First-principles data

compound; space group; system; method; remark; result; measured
Zr₂Ta₂AlC₃; P3m1, No. 156; -; OFR2; -; density of states within about 0.4 eV of the Fermi level 0.336 states/eV per atom; -
ordered Ge₀.₄₃₇₅Si₀.₅₆₂₅; Cm, No. 8; neutral V_{Si} (site 7 of 9), cell size N_atoms = 48; HSE06; -; calculated gap between filled and empty levels 0.000 eV; -
alpha-TeO₂; -; (100)-oriented surface, film thickness 9.7 Å; HSE06; -; calculated smallest direct gap 4.063 eV; bulk TeO2 (alpha-TeO2 (paratellurite), P41212): smallest direct gap 3.79 eV (powder, diffuse reflectance spectroscopy)
Ga8As7Sb; Pm; neutral As vacancy (site 4 of 7), 32-atom cell, from the pure elements; r2SCAN+D3(BJ); doubtful: it includes the strain energy of another functional's geometry; formation energy 3.62 eV; -
vacancy-ordered double perovskite Cs2HfBr6; Fm-3m; (111) surface, 6.2 Å film; HSE06; -; electron affinity 2.43 eV; -
Ni8InAu3Zn4; Immm; -; r2SCAN; doubtful: the cell and its end members may not have kept one structure; energy of mixing from Ni2AuZn and Ni2InZn in the I4/mmm structure -6.588 meV/atom; -
PbBi₂O₆; P-31m, No. 162; -; PBEsol; -; volume 15.9 Å³/atom; -
NiCu₅; C2/m, No. 12; (100)-oriented surface, film thickness 7.5 Å; r2SCAN; -; "mean distance to the nearest neighbour 2.443 Å; distance between the film's outermost nuclei 6.131 Å; shortest distance between two atoms 2.429 Å"; -
MnIr₃; I4/mmm, No. 139; neutral Ir_{Mn}, cell size N_atoms = 32; HSE06; -; "net spin moment of the cell 4.016 μB; largest spin moment on one atom 4.075 μB"; -
ordered Mg₁.₅Zn₁.₅Ga; Cmcm, No. 63; -; PET-OMAD-S (machine-learned potential); -; formation energy -0.10 eV/atom; -
ordered Hf₀.₅Ti₁.₅P; I4mm, No. 107; -; r2SCAN+SOC; -; density of states within about 0.2 eV of the Fermi level 0.501 states/eV per atom; -
Al₆PAs₅; C2, No. 5; neutral V_{Al} (site 1 of 3), cell size N_atoms = 48; optPBE-vdW; doubtful: the moment doesn't fit the electron count, so bands are partly filled on this k-mesh; "net spin moment of the cell 1.668 μB; largest spin moment on one atom 0.207 μB"; -
YPdAu4; R3m; -; HLE17; -; density of states within about 0.4 eV of the Fermi level 0.439 states/eV per atom; -
NiAs-type BaO; P6₃/mmc, No. 194; -; PBEsol; -; "lattice constant a 3.746 Å; lattice constant c 6.538 Å"; -
Ti₃NbC₂N₂; R3m, No. 160; -; HSE06; -; density of states within about 0.2 eV of the Fermi level 0.302 states/eV per atom; -
K₂TlAsCl₆; R3, No. 146; -; evGW0@PBEsol; -; "calculated widest gap near the Fermi level 3.754 eV; calculated gap between filled and empty levels 3.754 eV"; -
ordered Ba₀.₅Ca₀.₅PtGa; P-3m1, No. 164; Hf_{Ca}, site fraction 1/4; PBEsol; -; substitution energy -0.30 eV; -
V₆GeAs; Pm-3, No. 200; -; LDA; -; density of states within about 0.4 eV of the Fermi level 1.146 states/eV per atom; -
Au₃NbTe₄; P-43m, No. 215; Bi_{Te}, site fraction 1/16; PET-OMAD-S (machine-learned potential); -; substitution energy 0.84 eV; -
D024 TiPt₃; -; Au_{Pt} (site 1 of 2), Au doping level: 8.33%; r2SCAN; -; density of states within about 0.4 eV of the Fermi level 0.555 states/eV per atom; -
ordered In₀.₂Ga₀.₈P₀.₄Sb₀.₆; Cm, No. 8; S_{Sb} (next to 2 Ga and 2 In), site fraction 1/9; LDA; -; density of states within about 0.4 eV of the Fermi level 0.160 states/eV per atom; -
TaVGe; P-62m; -; PBEsol+SOC; -; net magnetic moment 0.35 μB/atom; -
Pb₃Se₂S; Cmcm, No. 63; -; LDA; -; elastic Debye temperature 193.7 K; -
Cu₂Sb₂Se₅; -; neutral V_{Sb} in a sheet, vs. pure elements, 36 atoms/cell; PET-OMat-S (machine-learned potential); -; formation energy 0.85 eV; -